{"compound": "trigonal Li₃ErBi₂", "space_group": "P3̄m1, #164", "method": "PBEsol", "magnetic moment [μB/atom]": 0.43}
{"compound": "orthorhombic stannous oxide", "space_group": "Cmce, #64", "method": "HSE06+D3", "V/N [A^3/atom]": 17.9, "experimental value": "SnO (P4/nmm): volume = 17.48 Å³/atom (diffraction)"}
{"compound": "trigonal Ti₆O", "space_group": "P3̄1m, #162", "method": "GFN1-xTB (tight binding)", "V/N [A^3/atom]": 15.8, "experimental value": "volume = 15.43 Å³/atom (diffraction)"}
{"compound": "monoclinic In₂Ga₃P₅", "space_group": "Cm, #8", "system": "+2.4% uniaxial strain along [010]", "method": "HSE06", "maximum first-shell bond length around phosphorus [Å]": 2.547, "avg. transverse strain εT [%]": -0.579}
{"compound": "beta-tungstic oxide", "space_group": "Pbcn, #60", "system": "at 8 GPa", "method": "r²SCAN", "V/N [A^3/atom]": 12.1, "experimental value": "WO3 (P21/c) at ambient pressure: volume = 13.24 Å³/atom (diffraction)"}
{"compound": "tetragonal Ca₄Mn₄P₄CN₃", "space_group": "I4mm, #107", "method": "PBEsol", "remark": "without LO-TO splitting", "ω_max(Γ) [cm⁻¹]": 954}
{"compound": "orthorhombic VNi₃Se₄", "space_group": "Ima2, #46", "method": "r²SCAN", "remark": "doubtful", "spin polarization P close to the Fermi level [%]": -19.35, "largest local magnetic moment (spin contribution) [μ_B]": 1.459}
{"compound": "monoclinic BaAuNiF₆", "space_group": "C2, #5", "method": "HLE16", "remark": "doubtful: the cells may be in different spin or electronic states, so their differences needn't come from the stated change", "magnetic moment [μB/atom]": 0.11}